compound & symmetry & method & average volume per atom [Å³ per atom] & experimental value \\
\hline
Rh3TlB & Pm-3m & PBE & 14.5 & - \\
MoTcAs & Pnma & r2SCAN & 15.0 & - \\
K2TiS3 & C2/c & r2SCAN+rVV10 & 25.9 & - \\
epsilon-ZrH2 & I4/mmm & r2SCAN & 9.2 & volume = 9.09 Å³/atom (diffraction) \\
GaO(OH) & P212121 & r2SCAN & 7.8 & GaO(OH) (Pnma): volume = 8.21 Å³/atom (303 K, diffraction) \\
Ni2B2O & I4/mmm & PBE & 11.4 & - \\
D022 TaAl3 & I4/mmm & r2SCAN+rVV10 & 15.6 & volume = 15.75 Å³/atom (293 K, diffraction) \\
2H-SnS2 & - & optB88-vdW & 23.5 & - \\
CaSnO3 & Pnma & r2SCAN & 12.4 & volume = 12.42 Å³/atom (diffraction) \\
Ca2CdN2 & I4/mmm & r2SCAN+rVV10 & 16.9 & - \\
Pd5CdAs & P4/mmm & r2SCAN & 16.1 & - \\
Nd2NiGe3 & Pmm2 & r2SCAN & 21.2 & - \\